{"formula": "Gd2In", "sg": "P63/mmc", "xc": "GGA-PBE", "bulk modulus [GPa]": 49}
{"formula": "MoCoSi", "sg": "Cmcm", "xc": "r2SCAN meta-GGA", "calculated band gap [eV]": 0.00}
{"formula": "Li2FeInO4", "sg": "I-4m2", "xc": "r2SCAN meta-GGA", "magnetisation μ0M in r2SCAN [T]": 0.00}
{"formula": "CsCuBr3", "sg": "C2221", "xc": "r²SCAN+rVV10", "density [g/cm³]": 4.84, "energy above competing phases [meV/atom]": 5}
{"formula": "ScBC", "sg": "Cmcm", "xc": "rev-vdW-DF2", "density [g/cm³]": 3.53, "energy above competing phases [meV/atom]": 102, "states at Fermi level [per eV per atom]": 0.18}
{"formula": "SrNi2Si4", "sg": "I4/mmm", "xc": "r2SCAN meta-GGA", "net magnetic moment [μB per atom]": 0.00}
{"formula": "LiNiSe2", "sg": "P-3m1", "xc": "r²SCAN+rVV10", "largest atomic moment [μB]": 0.88, "magnetisation [T]": 0.17, "size of the spin polarisation at Fermi level [%]": 100, "lead of parallel spins over the best other order [meV per magnetic atom]": 17}
{"formula": "CuCrF6", "sg": "R32", "xc": "r²SCAN+U", "formation energy [eV per atom]": -2.37}
{"formula": "FeS", "sg": "R3m", "measured": "FeS (hexagonal troilite, P-62c): band gap 0.04 eV", "xc": "r²SCAN+rVV10", "calculated band gap [eV]": 0.00}
{"formula": "TlVS3", "sg": "P63mc", "xc": "r²SCAN+rVV10", "formation energy [eV per atom]": -0.71}
{"formula": "double perovskite Ca2MnReO6", "measured": "ordered moment 4.35 μB (monoclinic double perovskite, for Mn, 2 K, neutron powder diffraction)", "xc": "r2SCAN meta-GGA", "largest atomic moment [μB]": 3.86, "magnetisation [T]": 0.00, "lead of parallel spins over the best other order [meV per magnetic atom]": -23}
{"formula": "ordered Ba0.6Sr0.4F2", "sg": "R-3m", "xc": "r2SCAN meta-GGA", "volume [Å³ per atom]": 18.4}
{"formula": "Sr3Cr2O8", "sg": "C2/c", "case": "bands: r2scan, kelvin: 600", "xc": "r²SCAN+DMFT on the frontier bands at 600 K, paramagnetic", "paramagnet's gap by DMFT on the frontier bands [eV]": 3.1, "paramagnet's lasting local moment along one axis by DMFT on the frontier bands [μB]": 1}
{"formula": "Cs2KSb", "sg": "Cmcm", "xc": "GGA-PBE", "volume [Å³ per atom]": 56.3}
{"formula": "CuFeF5", "sg": "C2/c", "xc": "GGA-PBE", "volume [Å³ per atom]": 19.0}
{"formula": "VOCl2", "sg": "C2/c", "measured": "VOCl2 (Immm): formation enthalpy -165 kcal/mol (298 K)", "xc": "r²SCAN+rVV10", "formation energy [eV per atom]": -1.99}